With r²SCAN+D4, we obtain for cristobalite-like boron phosphate (+1% uniaxial deformation along [100]) a volume of 10 Å^3/atom. In experiments on unstrained BPO4 (I-4), the volume is 10.38 Å³/atom (diffraction).

With GGA-PBEsol, we obtain for Ni<sub>2</sub>SrTiZn (No. 38) (biaxial ε<sub>∥</sub> = +1%, (001) plane) a volume of 18 Å^3/atom.

With r2SCAN meta-GGA, we obtain for WSe<sub>3</sub> (tungsten triselenide) (No. 221) a volume of 30 Å^3/atom.

With GGA-PBEsol, we obtain for β-silicon nitride (-0.5% uniaxial deformation along [0001]) a volume of 11 Å^3/atom. Experiment gives unstrained Si3N4 (P63/m) a volume of 10.39 Å³/atom (200 K, diffraction).

Calculations on GeSeSnTe (No. 160) (biaxial ε<sub>∥</sub> = +0.5%, (11-20) plane) with PET-OMat-S (machine-learned potential) yield a volume of 29 Å^3/atom.

Calculations on Ba3SnS5 (I4/mcm) (+3% biaxial strain in the (001) plane) with PET-OMAD-S+D3(BJ) (machine-learned potential) yield a volume of 27 Å^3/atom.

Calculations on cubic Laves phase SrPd2 (Fd-3m) with GGA-PBEsol yield a volume of 20 Å^3/atom. When it is measured, the volume is 19.97 Å³/atom (diffraction).

Calculations on ClCsI<sub>2</sub>Sr (No. 123) with GGA-PBE yield a volume of 48 Å^3/atom.

Calculations on AlGaInO<sub>6</sub>Sc (No. 146) with GGA-PBE yield a volume of 11 Å^3/atom.

Calculations on Ag<sub>3</sub>Cu<sub>3</sub>Sn<sub>2</sub> (No. 6) with GGA-PBEsol yield a volume of 16 Å^3/atom.

With GGA-PBEsol, we obtain for Ga<sub>2</sub>InN<sub>5</sub>Sc<sub>2</sub> (No. 71) a volume of 11 Å^3/atom.

With GGA-PBE, we obtain for CsRbSnF6 (P3m1) a volume of 20 Å^3/atom.

Calculations on Bi<sub>4</sub>GeTe<sub>7</sub> (No. 164) with rVV10 yield a volume of 35 Å^3/atom.

With PBE+D3(BJ), we obtain for antiperovskite AlCLa<sub>3</sub> a volume of 28 Å^3/atom.

Calculations on C<sub>4</sub>Mo<sub>3</sub>Ta<sub>3</sub> (No. 156) (biaxial ε<sub>∥</sub> = -0.8%, (0001) plane) with PET-OMat-S (machine-learned potential) yield a volume of 12 Å^3/atom.

With r2SCAN meta-GGA, we obtain for NbHfO₄ (P-4m2) a volume of 11 Å^3/atom.

With MACE-MPA-0 (machine-learned potential), we obtain for NbO<sub>8</sub>Ru<sub>3</sub> (No. 65) (-3% uniaxial deformation along [100]) a volume of 11 Å^3/atom.

With SevenNet-l3i5 (machine-learned potential), we obtain for Sr2AsF (P4/mmm) (-3% biaxial strain in the (001) plane) a volume of 25 Å^3/atom.

With DFT-LDA, we obtain for PbLa₃N (Pm-3m) (at 1 GPa) a volume of 26 Å^3/atom.

Calculations on Ba<sub>4</sub>O<sub>5</sub>Pb (No. 139) with GGA-PBEsol yield a volume of 20 Å^3/atom.

Calculations on In<sub>4</sub>S<sub>2</sub>SeTe (No. 156) (biaxial ε<sub>∥</sub> = +1%, (0001) plane) with MACE-MPA-0+D3(BJ) (machine-learned potential) yield a volume of 30 Å^3/atom.

Calculations on GeMgN<sub>4</sub>Si<sub>2</sub> (No. 82) with SevenNet-0 (machine-learned potential) (remark: doubtful: it relaxed to a cell whose proportions differ from the given one's by over 8%) yield a volume of 11 Å^3/atom.

Calculations on YGaTe2H2 (Pmm2) with PET-MAD-S 1.6 (machine-learned potential) yield a volume of 20 Å^3/atom.

Calculations on wurtzite InN (P63mc) with GGA-PBEsol yield a volume of 15 Å^3/atom. When it is measured, the volume is 15.39 Å³/atom (diffraction).